First-principles data

r2SCAN meta-GGA gives niobium diphosphide (space group C2/m) (biaxially strained by -2% in the (010) plane) a lattice constant a of 8.693 Å, a lattice constant b of 3.337 Å, a lattice constant c of 7.407 Å, a density of 5.476 g/cm³, a mean distance to the nearest neighbour of 2.423 Å and a shortest distance from Nb to its first shell of neighbours of 2.543 Å. In experiments on unstrained NbP2 (C2/m), the density is 5.392 g/cm³ (X-ray). optB88-vdW gives LuNb2Al4 (space group I4/mmm) a density of states within about 0.2 eV of the Fermi level of 0.492 states/eV per atom. DFT (PBEsol) predicts that Ca2Fe2Ga2C (space group C2/m) has a volume of 17 Å³ per atom. HSE06 hybrid DFT gives Mg3TeSe2 (space group Immm) (-2% biaxial strain in the (010) plane) a computed smallest direct gap of 1.669 eV, a hole mass (harmonic mean over directions) of 0.420 m_e, an energy relative to the unstrained cell of 7.785 meV/atom and a mean in-plane stress, positive in tension of -2.914 GPa. rev-vdW-DF2 gives V2Zr3S3Se7 (space group P3m1) a density of states within about 0.4 eV of the Fermi level of 0.473 states/eV per atom, a spin polarisation near the Fermi level of 60.95 % and a largest spin moment on one atom of 1.268 μB. PET-OMat-S (machine-learned potential) gives Ca2CdZnSe4 (space group I-42m) a bulk modulus of 39 GPa. optB88-vdW gives SnBiSe3 (space group R-3) a computed smallest direct gap of 0.157 eV. r²SCAN+rVV10 gives YCo5 (space group P6/mmm) (remark: doubtful: the cells may be in different spin or electronic states, so their differences needn't come from the stated change) a density of states within about 0.2 eV of the Fermi level of 1.163 states/eV per atom, a spin polarisation near the Fermi level of -77.04 % and a largest spin moment on one atom of 1.743 μB. In experiments on YCo5 (P6/mmm), the ordered moment is 1.48 μB (for Co, 290 K, neutron powder diffraction). DFT-LDA gives LaCuSe3 (space group R-3c) a density of states within about 0.4 eV of the Fermi level of 0.393 states/eV per atom. r2SCAN meta-GGA gives NiAs-type NbS (space group P63/mmc) (-0.75% uniaxial strain along [11-20]) a mean transverse strain of 0.245 %. r²SCAN+D3(BJ) predicts that niobium diselenide (space group P6_3mc) (+0.5% strain applied along the [11-20] axis) has a computed band gap of 0.0 eV. In experiments on unstrained NbSe2 (trigonal prismatic polymorph), the band gap is 0 eV (a metal, no gap). DFT (PBEsol) gives TiAu3 (space group Pm-3m) an energy of formation of -0.1 eV per atom. r2SCAN meta-GGA predicts that HfZr2Ru4Ge2Si2 (space group Immm) has a volume of 16 Å³ per atom. r2SCAN meta-GGA predicts that Al2CoCu2 (space group I4/mmm) has a net moment of 0.1 μB per atom. rev-vdW-DF2 predicts that GaB3N4 (space group Imm2) (at 2 gigapascals) has a volume of 10 Å³ per atom. MS-PBEl predicts that HfIrSi5 (space group P4/mmm) (remark: doubtful: it includes the strain energy of another functional's geometry) has an energy of formation of 0.0 eV per atom. v2-sregTM gives H6VO3F3 (space group R3m) (at 6 gigapascals) (remark: doubtful) a hole mass (harmonic mean over directions) of 5.491 m_e. PBEsol0 predicts that eriochalcite (H4CuO2Cl2) has a net moment of 0.1 μB per atom. B1WC predicts that H3CdSBr3 (space group P1) (same cell size and shape as H3CdSI3) has a computed band gap of 3.8 eV. DFT (PBEsol) predicts that Zn2Hg2S3Te (space group R3m) has a computed band gap of 0.0 eV. PET-MAD-S 1.6 (machine-learned potential) gives WHf3S4Se4 (space group Cc) an energy of formation of -1.3 eV per atom. DFT (PBEsol) gives CsAcSe2 (space group P6_3/mmc) a volume of 37 Å³ per atom. HSE06 hybrid DFT gives Mn2Fe5Pd (space group Imm2) (remark: not the ground state) a spin polarisation near the Fermi level of -43.44 % and a largest spin moment on one atom of 3.134 μB. DFT (PBEsol) predicts that Ni3PtCu3 (space group R3m) has a volume of 12 Å³ per atom.